DFT results

| Crystal | Symmetry | Case | Functional | Remark | Result | lab value |
|---|---|---|---|---|---|---|
| stannite copper zinc germanium sulfide | I-42m, tetragonal | In_Ge, 1 in 5 | HSE06 | - | calculated max. energy gap near EF 1.615 eV; calculated energy gap between occupied and unoccupied states 0.000 eV | undoped Cu2ZnGeS4 (stannite, I-42m): band gap = 2.25 eV (300 K, direct) |
| Pb6SnS7 | Immm | neutral Pb vacancy (site 3 of 3), 28-atom cell | HSE06 | - | calculated max. energy gap near EF 0.776 eV; calculated energy gap between occupied and unoccupied states 0.776 eV | - |
| Bi2MnMgS4Cl2 | C2/m, monoclinic | Cl_i (q = 0), 30-atom cell | DD-RSH-CAM | not the ground state | calculated max. energy gap near EF 1.512 eV; calculated energy gap between occupied and unoccupied states 0.366 eV; cell spin magnetic moment 14 μB; highest spin moment of any atom 4.636 μB | - |
| β-silicon nitride | P6_3/m, hexagonal | Rh_Si, 1 in 18 | HSE06 | - | calculated max. energy gap near EF 1.883 eV; calculated energy gap between occupied and unoccupied states 1.712 eV; cell spin magnetic moment 1 μB; highest spin moment of any atom 0.447 μB | undoped Si3N4 (amorphous): band gap = 5.0 eV (298 K) |
| ordered Hg0.25Zn0.75Te | Pmn2_1, orthorhombic | - | r²SCAN | - | calculated max. energy gap near EF 1.139 eV; calculated energy gap between occupied and unoccupied states 1.139 eV | - |
| Ga5ScN6 | P3m1, trigonal | - | PBEsol | - | calculated max. energy gap near EF 2.034 eV; calculated energy gap between occupied and unoccupied states 2.034 eV | - |
| AgFeKF6 | C2, monoclinic | v_F (q = 0) (site 1 of 3), 27-atom cell | r2SCAN+rVV10 | doubtful | calculated max. energy gap near EF 1.253 eV | - |
| Al2ScYN4 | R3m, rhombohedral | Zr_Y, 1 in 4 | HSE06 | - | calculated max. energy gap near EF 0.841 eV; calculated energy gap between occupied and unoccupied states 0.000 eV | - |
| chalcopyrite CuGaS2 | I-42d | I substituting for S, 1 in 16 | r²SCAN | - | calculated max. energy gap near EF 0.863 eV; calculated energy gap between occupied and unoccupied states 0.000 eV | undoped CuGaS2 (I-42d): band gap = 2.43 eV |
| GaIn5P5As | Cm, monoclinic | - | LMBJ | - | calculated max. energy gap near EF 1.382 eV; calculated energy gap between occupied and unoccupied states 1.382 eV | - |
| RbSnCl3 (rubidium tin trichloride) | R-3, rhombohedral | - | r²SCAN | - | calculated max. energy gap near EF 4.134 eV; calculated energy gap between occupied and unoccupied states 4.134 eV | - |
| tetradymite-type Sb2SeTe2 | R-3m, rhombohedral | Li_Sb, 1 in 14 | HSE06 | - | calculated max. energy gap near EF 0.487 eV | undoped Sb2SeTe2 (R-3m): band gap = 0.34 eV (296 K, optical transmission) |
| Ga5P3Se3 | Pm, monoclinic | Cl_Se (3-fold site), 1 in 9 | HSE06 | - | calculated max. energy gap near EF 1.431 eV; calculated energy gap between occupied and unoccupied states 0.000 eV | - |
| AgCsC2 | P4_2/mmc, tetragonal | O_i (q = 0), 32-atom cell | r²SCAN | - | calculated max. energy gap near EF 2.436 eV; calculated energy gap between occupied and unoccupied states 2.436 eV | - |
| Re₂SeTe₃ | P1̄ | neutral rhenium-on-selenium antisite, cell size N_atoms = 36 | DD-RSH-CAM | - | calculated max. energy gap near EF 0.683 eV; calculated energy gap between occupied and unoccupied states 0.683 eV; cell spin magnetic moment 3 μB; highest spin moment of any atom 2.490 μB | - |
| Cd3ZnSe2Te2 | Pmm2 | neutral Cd-on-Zn antisite, 32-atom cell | PBEsol | - | calculated max. energy gap near EF 0.451 eV; calculated energy gap between occupied and unoccupied states 0.451 eV | - |
| monoclinic lanthanum niobate | - | - | DD-RSH-CAM | - | calculated max. energy gap near EF 6.771 eV; calculated energy gap between occupied and unoccupied states 6.771 eV | band gap = 4.35 eV (monoclinic fergusonite, powder, UV-vis diffuse reflectance) |
| CrCaP2O7 | P-1, triclinic | - | HSE06 | not the ground state | calculated max. energy gap near EF 4.149 eV; calculated energy gap between occupied and unoccupied states 4.149 eV; highest spin moment of any atom 3.316 μB | - |
| Ti2La2SiO9 | C2/m, monoclinic | - | HSE06 | - | calculated max. energy gap near EF 4.371 eV; calculated energy gap between occupied and unoccupied states 4.371 eV | - |
| SrB2PtO6 | R-3, rhombohedral | Ge_B, 12.5% Ge | r2SCAN+D3(BJ) | - | calculated max. energy gap near EF 1.873 eV; calculated energy gap between occupied and unoccupied states 0.000 eV | - |
| Ag3PSe4 | Pmn2_1, orthorhombic | - | DSH | - | calculated max. energy gap near EF 1.676 eV; calculated energy gap between occupied and unoccupied states 1.676 eV | - |
| K2CoV2O7 | P-421m | neutral Cu interstitial, 24-atom cell | HSE06 | doubtful | calculated max. energy gap near EF 1.949 eV | - |
| Ge2As2Te5 | P-3m1 | - | HSE06 | - | calculated max. energy gap near EF 0.528 eV; calculated energy gap between occupied and unoccupied states 0.528 eV | - |
| Pb7S2Se2Te3 | P-1, triclinic | Se_Te (q = 0) (site 2 of 2), 28-atom cell | GW (G0W0 from PBEsol) | - | calculated max. energy gap near EF 0.740 eV; calculated energy gap between occupied and unoccupied states 0.740 eV | - |